DFT results

| crystal | space group | case | functional | average volume per atom [Å³ per atom] | experiment |
|---|---|---|---|---|---|
| B2NP | P-4m2 | at 8 GPa | vdW-DF3-opt2 | 8 | - |
| La6Sb3Se2S | C2/m | - | DFT (LDA) | 30 | - |
| PtB | I4/mmm | - | HISS+SOC | 13 | PtB (P63/mmc): volume = 9.91 Å³/atom (diffraction) |
| TiRu | Pnma | - | r2SCAN+rVV10 | 15 | TiRu (Pm-3m): volume = 14.42 Å³/atom (diffraction) |
| LiZnPtSn | F-43m | - | DFT (PBEsol) | 16 | - |
| Zn4SSe2Te | I-42m | - | AM05+U | 22 | - |
| CdSbAs | R3m | - | DFT (r2SCAN) | 25 | - |
| YCo2B2 | I4/mmm | - | DFT (PBEsol) | 11 | volume = 11.84 Å³/atom (diffraction) |
| CdZn3TeSe3 | Pm | - | Stillinger-Weber (force field) | 25 | - |
| Y2PdAg | P4/mmm | -2% biaxial strain in the (110) plane | r2SCAN+SOC | 22 | - |
| RbFeSe2 | C2/c | - | DFT (r2SCAN) | 30 | - |
| Pb2Zn3CdO6 | C2 | - | DFT (r2SCAN) | 13 | - |
| B-Ta2O5 | - | at 9 GPa | r2SCAN+rVV10+SOC | 11 | Ta2O5 (Pmmm) at ambient pressure: volume = 12.73 Å³/atom (diffraction) |
| CaPb2Br6 | R-3m | - | optB88-vdW | 35 | - |
| WV3N4 | Cmm2 | - | OFR2 | 9 | - |
| In4GaAlP2As4 | P1 | - | DFT (PBEsol) | 25 | - |